First-principles data

GGA-PBEsol run on Fe3Co (Cmmm) finished: density of states N(E) averaged over approximately EF ± 0.2 eV = 0.751 states/eV per atom, average vF = 3.489 10⁵ m/s, spin polarization ratio near the Fermi energy = -11.32 %, maximum site-projected spin moment = 2.541 μ_B
GGA-PBEsol run on V3S4 (P63/m) finished: volume per atom = 15.8 Å^3/atom [experimental value: volume = 16.99 Å³/atom (295 K, diffraction)]
Stillinger-Weber (force field) run on ordered HgSe0.75S0.25 (P-43m) finished: largest normal-mode wavenumber at the simulation cell's Brillouin-zone center = 328.8 cm-1, alloy formation enthalpy from the F-43m parent compounds HgS and HgSe = 2.590 meV atom⁻¹
PBE+D3(BJ) run on ordered Mo0.5W0.5Se2 (P-3m1), Sb atom occupying a Mo lattice site (SbMo), 25% Sb finished: a-axis length = 3.299 Å, c-axis lattice parameter = 25.81 Å, average distance from the dopant site to its 6 nearest neighbors = 2.815 Å, relative variation of the volume per atom = 2.555 %
HSE06@PBE run on Al2O3 (R3m), P atom occupying an O lattice site (PO) (site 2 of 3), 1 in 21 finished: theoretical widest DOS gap near the Fermi level EF = 1.701 eV, theoretical HOMO-LUMO gap = 1.460 eV, net μ_spin per cell = 1 μ_B, maximum site-projected spin moment = 0.250 μ_B [experimental value: undoped Al2O3 (α (sapphire), R-3c): band gap = 8.8 eV]
PBEsol+D3 run on ordered In0.25Ga0.75Se (P3m1), neutral missing In atom (VIn), 32-atom cell, from the pure elements (remark: doubtful: it includes the strain energy of another functional's geometry) finished: ΔEf = 3.15 eV
r2SCAN meta-GGA run on Y2BiO2(100) (I4/mmm), 5.8 Å film finished: surface formation energy = 1.08 J m-2
GGA-PBEsol run on VWCo2Si2(010) (Pmc21), 6.8 Å film finished: work function = 4.56 eV
r2SCAN meta-GGA run on CdZnSeTe(11-20) (R3m), 15.3 Å film finished: theoretical E_gap = 1.56 eV
GGA-PBE run on HfNi4As2 (P42/mnm), (001) surface, 7.5 Å film finished: mean nearest-neighbor separation = 2.393 Å, distance between the top and bottom atomic planes of the slab = 6.077 Å, shortest nearest-neighbor distance = 2.315 Å
GGA-PBE run on BaSr2TiSn2O9 (P-3m1) finished: me* = 0.36 m₀
PET-OMAD-S (machine-learned potential) run on BiSbV2O8 (P422) finished: volume per atom = 12.1 Å^3/atom
GGA-PBEsol run on NiSi, (001)-oriented film, about 11 Å thick finished: work function = 4.47 eV
DFT-LDA run on Na2Li (Cmcm) finished: density of states N(E) averaged over approximately EF ± 0.4 eV = 0.460 states/eV per atom, free-carrier plasma energy averaged over all directions = 5.827 eV, direction-averaged ρλ = 13.51 10⁻¹⁶ Ω m²
GGA-PBE run on Ga2AlP2Sb (P3m1), (11-20) surface, 6.1 Å film finished: theoretical E_gap = 0.33 eV
optB88-vdW run on NaAuPb (Fmmm), (110) surface, 7.3 Å film finished: density of states N(E) averaged over approximately EF ± 0.2 eV = 0.414 states/eV per atom
GGA-PBE run on SnHfSi2O8 (P-1) finished: me* = 0.37 m₀
PET-MAD-S 1.6 (machine-learned potential) run on ordered CoGe0.5Si0.5(100) (P21), 4.5 Å film finished: surface formation energy = 1.62 J m-2
GGA-PBE run on InGaAlP3(010) (Imm2), 8.0 Å film finished: surface formation energy = 0.70 J m-2
GGA-PBEsol run on BaCaTiNbO6 (Pmmm) finished: volume per atom = 12.6 Å^3/atom
r²SCAN+D3(BJ) run on α-PtO2 (P-3m1) finished: a-axis length = 3.131 Å, c-axis lattice parameter = 4.063 Å, density ρ = 10.93 g/cm3, mean nearest-neighbor separation = 2.034 Å, average layer spacing d_avg = 4.063 Å [experimental value: a = 3.1, c = 4.161 Å (α, CdI2 type, powder X-ray diffraction), density = 10.2 g/cm³]
RPBE run on alpha-CsCl(110) (Pm-3m), 11.2 Å film finished: ionisation energy = 5.20 eV [experimental value: CsCl (Pm-3m): ionisation energy = 7.71 eV (photoelectric threshold)]
PBEsol+U run on H4MnO2Cl2 (C2/m) (remark: not the ground state) finished: maximum site-projected spin moment = 4.665 μ_B
HSE03 run on CoCrS2Br2 (Pmm2), two-dimensional crystal, 1 layer finished: total magnetic moment per atom = 0.50 μ_B/atom
r2SCAN meta-GGA run on Sc4AlGaN6(010) (C2/m), 13.8 Å film finished: surface formation energy = 2.82 J m-2
GGA-PBEsol run on Pb2SnCd2S5(11-20) (R3m), 4.0 Å film finished: E_vac − E_CBM = 3.22 eV
GLLB-SC run on GeSi2N4 (P21/m) finished: theoretical minimum direct band gap = 5.845 eV
PBE+D3(BJ) run on brucite (MgH2O2), two-dimensional crystal, 2 layers finished: ionisation energy = 4.48 eV
rSCAN run on Li3AuH4O4 (Cm), two-dimensional crystal, 1 layer (remark: doubtful) finished: ionisation energy = 4.02 eV
rev-vdW-DF2 run on PbSnO2 (Pmma) finished: ΔHf = -1.36 eV atom⁻¹
GGA-PBE run on MnO (R-3m), neutral Mn vacancy, 28-atom cell (remark: doubtful) finished: net μ_spin per cell = 3 μ_B
EAM (force field) run on FeCoPt (Imm2) finished: lowest Γ-point phonon frequency excluding acoustic modes (imaginary reported as negative) = 107.9 cm-1